crystal	symmetry	case	method	calculated E_g [eV]	expt.
Se	Pmma, orthorhombic	+2.4% equibiaxial strain in (100), other strain components zero	GGA-PBEsol	0.00	unstrained Se (hexagonal selenium, P3121): band gap = 1.8 eV (quoted experimental value)
La3Ti2N3O4	I-4m2	-	LAK	1.61	-
Ga4GeTe7	P-3m1, trigonal	with the lattice vectors of Sc4GeTe7	HSE06	0.00	-
AlP	R-3m, rhombohedral	with the lattice vectors of GaP	rVV10	0.70	unstrained AlP (F-43m): band gap = 2.45 eV (300 K, indirect)
Ge4SSe2Te	Pm, monoclinic	+1.5% isotropic strain within the (001) plane	HSE06	1.25	-
Ge3N4	P31c, trigonal	+1% isotropic strain within the (0001) plane	HSE06@PBE	3.47	-
CaZnBiF	P4/nmm	-	HSEsol	0.74	-
CdZnC4N4S4	I-4, tetragonal	-2.4% isotropic strain within the (001) plane	GGA-PBE	3.81	-